Calculations on GeSSe [P3m1] with MACE-MPA-0+D3(BJ) (machine-learned potential) yield a volume per atom of 21 Å³ per atom. With r2SCAN, we obtain for SnGeSi2O8 [P1] ((001) in-plane biaxial strain of -3%) a d_max from Ge to its first coordination shell of 1.755 Å and a strain perpendicular to the (001) plane of 1.181 %. With PBE, we obtain for a 2D slab of WTe2 an electronic density of states near the Fermi level (within about 0.2 eV) of 0.165 states/eV per atom. With PBE+D3(BJ), we obtain for ZrPtAs2Cl2 [P2/m] (at 3 GPa) a volume per atom of 20 Å³ per atom. Calculations on CdCl2-type NiCl2 [R-3m] ((0001) in-plane biaxial strain of -3%) with PBE+D3(BJ) yield a net magnetization of 0.7 μB/atom. Calculations on scheelite-type LuVO4 with r2SCAN yield a calculated band gap of 2.9 eV. When LuVO4 (I41/amd) is measured, the band gap is 3.76 eV (optical absorption). With PBE, we obtain for Cs2InBiBrCl5 [I4mm] a ΔHf of -1.4 eV per atom. With PBE, we obtain for Al2PBi [R-3m] ((0001) in-plane biaxial strain of -1.2%) an electronic density of states at the Fermi level N(EF) of 0.405 states/eV per atom and a mean carrier speed at the Fermi energy of 10.33 10⁵ m/s. Calculations on TaPt3SSe7 [P3m1] with SCAN yield an electronic density of states near the Fermi level (within about 0.4 eV) of 0.248 states/eV per atom. With r2SCAN, we obtain for Sc3GaO6 [R3] ((11-20) in-plane biaxial strain of +3%) a volume per atom of 12 Å³ per atom. Calculations on a 2D slab of PdTe2 (+2% equibiaxial in-plane strain) with MACE-MPA-0 (machine-learned potential) (remark: without LO-TO splitting) yield a highest Γ-point phonon frequency of 200 cm^-1. With PBEsol, we obtain for InGaO3 [R3c] a total (electronic + ionic) dielectric constant of 15. Calculations on C11b Hf2Cu (+2.4% [001] uniaxial strain) with PBE yield a volume per atom of 19 Å³ per atom. Measurements on unstrained Hf2Cu (I4/mmm) find a volume of 18.64 Å³/atom (diffraction). Calculations on a 2D slab of ordered In0.75Ga0.25Se (+2% equibiaxial in-plane strain) with PBE yield a calculated direct gap Eg,dir of 1.427 eV. Calculations on YNbSe2Te2 [P-6m2] (at p = 8 GPa) with optB88-vdW yield a calculated band gap of 0.0 eV. With PBEsol, we obtain for ZrS2 [P21/c] (+2.4% biaxial strain in the (001) plane) an average electron effective mass of 0.68 m0. Calculations on elpasolite Cs2LiYCl6 [Fm-3m] (+2% uniaxial strain along [110], other dimensions held) with r2SCAN (remark: without LO-TO splitting) yield a highest Γ-point phonon frequency of 276 cm^-1. Calculations on BaPb2Sn3O9 [P4/mmm] ((001) in-plane biaxial strain of +3%) with PBE yield a strain perpendicular to the (001) plane of -1.762 %. Calculations on GeSe [Cmcm] with rev-vdW-DF2 yield an average electron effective mass of 0.24 m0. With PBE, we obtain for Ta3WO8 [Immm] (at p = 20 GPa) an electronic density of states near the Fermi level (within about 0.4 eV) of 0.395 states/eV per atom. Calculations on ordered CoGe0.25Si0.75 [R3] with MACE-MPA-0 (machine-learned potential) yield a volume per atom of 11 Å³ per atom. Calculations on Li2TaNbO6 [R3] with PBE (remark: doubtful) yield an average electron effective mass of 1.48 m0. With PBEsol, we obtain for SrZrO3 [P4/mbm] a ρ of 5.464 g/cm^3, a mean NN distance of 2.190 Å, a unit-cell parameter a of 5.748 Å, a cell length c of 4.173 Å and a minimum Zr–neighbor distance d_min of 2.086 Å. Measurements on SrZrO3 (Pnma) find a density of 5.45 g/cm³. Calculations on ordered FeS0.5Se0.5 [P4/nmm] ((001) in-plane biaxial strain of -3%) with PW91 (remark: doubtful) yield an electronic density of states near the Fermi level (within about 0.2 eV) of 0.706 states/eV per atom.